- stannite Cu2HgSiTe4 [I-42m], (100) surface, 12.2 Å film: r2SCAN (remark: doubtful: the gap is so narrow that the bands may be crossed or inverted) calculated band gap 0.10 eV
- NbNi2Zn3 [P4/mmm], (110) surface, 8.1 Å film: LDA calculated band gap 0.00 eV
- (110) AlNiPdRh surface [F-43m], film thickness 6.3 Å: HSE06 calculated band gap 0.00 eV
- (100) Cu₂RhSc surface [I4/mmm], film thickness 3.7 Å: HSE06 calculated band gap 0.00 eV
- Pb2HgO2Cl2 [C2/m], (110) surface, 7.3 Å film: HSE06 calculated band gap 4.08 eV
- (111) vacancy-ordered double perovskite cesium hexabromohafnate surface, film thickness 12.4 Å: HSE12s calculated band gap 4.67 eV
- (11-20) CCrGaTa surface [P-3m1], film thickness 6.0 Å: r2SCAN+rVV10 calculated band gap 0.00 eV
- AlSr [P6₃/mmc]: HSE06 calculated band gap 0.00 eV
- GeRh₂, (100)-oriented film, ~11 Å thick, outermost Rh replaced by Au: WC calculated band gap 0.00 eV
- TiZn₃Zr₂, (101)-oriented film, ~12 Å thick ({310} of the parent cubic lattice): HSEsol calculated band gap 0.00 eV
- (100) Ruddlesden-Popper distrontium titanate surface, film thickness 7.7 Å: HSE06 calculated band gap 3.73 eV [lab value: bulk Sr2TiO4 (Ruddlesden-Popper n=1 layered perovskite, tetragonal, I4/mmm): band gap 3.33 eV (powder, UV-Vis diffuse reflectance)]
- (100) GaIn₂P₂Sb surface [I-4m2], film thickness 8.4 Å: LDA calculated band gap 0.40 eV